Computed values

Compound & Symmetry & Case & measured & Functional & Result \\
\hline
KNb$_2$O$_6$Rb & #99 & - & - & r²SCAN & mean atomic volume 13.4 Å3/atom \\
lanthanum cobaltite (LaCoO$_3$) & #62 & - & LaCoO3 (R-3c): density = 7280 kg/m³ (298 K, theoretical density from lattice constants) & r²SCAN+U & crystal density 7.06 g/cm³; energy relative to the most stable decomposition products 9 meV per atom; N(E$_F$) 0.11 per eV per atom \\
Co3Si & Fm-3m & transition: Curie & - & r²SCAN linear response, Monte Carlo & T$_C$ (linear response) 1132 K \\
MnRhSi$_2$Th & #131 & - & - & r²SCAN & net spin moment 0.00 μB per atom \\
double perovskite Ba$_2$LiO$_6$Os & - & - & - & r²SCAN & net spin moment 0.10 μB per atom \\
Br$_2$HW & #63 & - & - & r²SCAN+U+rVV10 & mean atomic volume 23.5 Å3/atom \\
AgCl$_3$Rb & #139 & - & - & HSEsol & crystal density 3.80 g/cm³; energy relative to the most stable decomposition products -22 meV per atom \\
cesium silver bismuth iodide (Cs$_2$AgBiI$_6$) & #164 & - & - & r²SCAN+rVV10 & mean atomic volume 42.6 Å3/atom \\
EuHO$_2$ & #166 & - & - & GGA-PBE & crystal density 5.81 g/cm³; energy relative to the most stable decomposition products 79 meV per atom; E$_{coh}$ per atom 4.74 eV per atom; N(E$_F$) 1.13 per eV per atom \\
AsP & #198 & - & - & GGA-PBE & net spin moment 0.00 μB per atom \\
Ni$_2$Si$_2$Zr & #139 & - & - & GGA-PBE & E$_{form}$ -0.83 eV per atom \\
hafnium oxide (HfO$_2$) & #29 & - & HfO2 (P21/c): volume = 11.53 Å³/atom (diffraction) & GGA-PBE & mean atomic volume 11.4 Å3/atom \\
rutile manganese(II) fluoride & - & - & ordered moment = 5 μB (rutile, for Mn) & r²SCAN+U+rVV10 & max. atomic moment 4.24 Bohr magnetons; net magnetization 0.00 T; energy gain of the FM state over the most stable alternative spin configuration -19 meV per magnetic atom \\
Be$_3$F$_4$O & #38 & - & - & r²SCAN, of the electrons alone, at long wavelengths & refractive index n 1.429; birefringence magnitude 0.007 \\
IrPtSi$_2$Th & #129 & - & - & r²SCAN & modulus of rigidity (G) 97 GPa; Young's modulus E 249 GPa \\
AuCdCsS$_2$ & #67 & - & - & HSEsol & net spin moment 0.00 μB per atom \\
CuLa$_2$O$_6$Pt & #11 & - & - & r²SCAN & mean atomic volume 12.6 Å3/atom \\
Au$_6$La$_2$Sb$_3$ & #12 & spin polarization neglected & - & r²SCAN & E$_{form}$ -0.60 eV per atom \\
CoAsTe & Pmn21 & - & - & GGA-PBE & net spin moment 0.00 μB per atom \\
MgO$_6$Pt$_2$Zn & #146 & - & - & r²SCAN & E$_{form}$ -1.29 eV per atom \\
Bi$_{2}$AlS$_{2}$Cl$_{5}$ & P$\bar{1}$, no. 2 & - & - & HSE06 & computed minimum direct band gap 2.85 eV \\
Sc3Rh5B2 & P4/mbm & - & - & r²SCAN & E$_{form}$ -0.94 eV per atom \\
FeH$_5$Li$_3$ & #44 & - & - & r²SCAN & crystal density 1.98 g/cm³; energy relative to the most stable decomposition products 56 meV per atom; E$_{coh}$ per atom 2.65 eV per atom \\
AuLa$_2$Pt & #38 & - & - & r²SCAN & crystal density 10.51 g/cm³; energy relative to the most stable decomposition products 11 meV per atom; E$_{coh}$ per atom 5.32 eV per atom; N(E$_F$) 0.82 per eV per atom \\
InY$_3$ & #221 & spin polarization neglected & - & GGA-PBE & E$_{form}$ -0.28 eV per atom \\
TlNiCl3 & P63/mmc & - & - & GGA-PBE & E$_{form}$ -0.82 eV per atom \\
osmium tetroxide (OsO$_4$) & #15 & - & density = 4.91 g/cm³ (monoclinic) & r²SCAN & crystal density 5.23 g/cm³; energy relative to the most stable decomposition products -174 meV per atom; E$_{coh}$ per atom 4.92 eV per atom \\
Tl2CaO4 & Fd-3m & - & - & r²SCAN+rVV10 & E$_{form}$ -1.52 eV per atom \\
BaPtSb & P63/mmc & - & - & r²SCAN+rVV10 & net spin moment 0.00 μB per atom \\
Ra2SnO4 & I4/mmm & - & - & HSE06 & net spin moment 0.00 μB per atom \\
cesium zirconate (Cs$_2$ZrO$_3$) & #63 & - & - & r²SCAN0 & computed bandgap 6.51 eV \\
B$_2$CrRe$_3$ & #42 & - & - & r²SCAN & max. atomic moment 1.18 Bohr magnetons; net magnetization 0.13 T; magnitude of the spin polarisation of the Fermi-level density of states 9 %; energy gain of the FM state over the most stable alternative spin configuration 18 meV per magnetic atom \\